La3Cd4 (Immm), lattice fixed to that of La3Ga4 by HSE06 => DOS near EF (about ±0.2 eV) 1.135 states/eV per atom
AuTlI4 (C2/m), at 0.5 GPa by PBEsol => mean atomic volume 37.1 Å³ per atom
YAuZn4 (F-43m) by LDA => E_form -0.33 eV/atom
fergusonite YNbO4 by HISS => calculated energy band gap 6.07 eV; vs measured: band gap 4.4 eV (transmittance)
TiCu3Al8 (C222), at 12 GPa by EAM (force field) (remark: doubtful: it relaxed to a cell whose proportions differ from the given one's by over 8%) => mean atomic volume 14.5 Å³ per atom
AgZnTe2 (Fdd2) by LDA => DOS near EF (about ±0.4 eV) 0.574 states/eV per atom
Li2ZnGeS4 (I-42m) by PBE0 => calculated energy band gap 4.12 eV; vs measured: Li2ZnGeS4 (α, orthorhombic): band gap 4.07 eV
RuNiAl2 (P4/mmm) by SevenNet-0 (machine-learned potential) => mean atomic volume 13.0 Å³ per atom
TaMoPt8 (Cmmm) by PET-OMAD-S (machine-learned potential) (remark: without LO-TO splitting) => ω_max(Γ) 224 1/cm
AgCu4CoSn2 (Pmm2) by PET-OMat-S (machine-learned potential) => E_form 0.08 eV/atom
Hf4AuGeC2 (P-6m2), +3% isotropic strain within the (0001) plane by r2SCAN+SOC => mean atomic volume 16.6 Å³ per atom
Ba2TaGeO6 (P4/mmm) by r2SCAN => calculated energy band gap 0.00 eV
SnGe2SeTe2 (P-3m1), +1% isotropic strain within the (11-20) plane by r2SCAN => out-of-plane strain normal to (11-20) -0.583 %
Pd4FeNi4 (I4/mmm) by HSE12s => DOS near EF (about ±0.2 eV) 0.254 states/eV per atom, DOS spin polarization near EF -20.07 %, maximum spin magnetic moment on a single atom 3.666 Bohr magnetons
SrZnBiF (P4/nmm), +1.5% isotropic strain within the (001) plane by HSE06 => mean atomic volume 23.4 Å³ per atom
SrPb2Br6 (R-3m) by r2SCAN+rVV10 => D_calc 5.097 g cm⁻³, avg. NN distance rNN 3.045 angstrom, lattice parameter a 4.469 angstrom, unit cell dimension c 55.47 angstrom, average distance from the Sr site to its 6 nearest neighbors 3.034 angstrom
PtCdIn (P4/nmm) by HSE12+SOC => calculated energy band gap 0.00 eV
MgZnGa (I4mm) by WC => E_form -0.02 eV/atom
C5H6IN3O2 (P2_12_12_1), at 1 GPa by rVV10 => calculated Eg (direct) 1.281 eV; vs measured: C5H6IN3O2 (P212121) at ambient pressure: optical gap 2.53 eV (UV-Vis transmission cutoff)
PtRhNiAl3 (P4mm) by PBEsol (remark: without LO-TO splitting) => ω_max(Γ) 374 1/cm
Ag2Al2S3Te (C2), +1.6% strain applied along the [001] axis by MS-PBEl (remark: doubtful) => mh* (harmonic average over directions) 1.310 m_0
PtCu3 (Pm-3m), +3% uniaxial strain along [110], other dimensions held by LDA (VWN) => calculated energy band gap 0.00 eV; vs measured: unstrained PtCu3 (ordered L1_2, Pm-3m): band gap 0 eV (metallic, no gap)
Fe5Ni6Sn (C2/m) by PBEsol => min. optical phonon freq. at Γ (imag. as negative) 105.4 1/cm
GeSiC2 (R3m), at 4.5 GPa by r2SCAN+rVV10 => lattice parameter a 2.876 angstrom, unit cell dimension c 38.42 angstrom, D_calc 4.515 g cm⁻³, avg. NN distance rNN 1.828 angstrom, minimum distance from C to its nearest neighbors 1.495 angstrom, longest center-to-vertex distance in the C coordination polyhedron 1.868 angstrom